How well do first-principles methods describe alpha-CaAlF5?

Volume
- calculated, HSE06: 13.23 Å³/atom
- calculated, r2SCAN: 13.06 Å³/atom
- calculated, PBE+D3(BJ): 13.51 Å³/atom
- calculated, r2SCAN+rVV10: 12.91 Å³/atom
- calculated, SevenNet-0 (machine-learned potential): 13.6 Å³/atom
- calculated, SevenNet-0+D3(BJ) (machine-learned potential): 13.35 Å³/atom
- calculated, PBEsol: 13.11 Å³/atom
- calculated, PBE: 13.61 Å³/atom
- calculated, HSEsol: 12.86 Å³/atom
- lab: 13.09 Å³/atom (diffraction)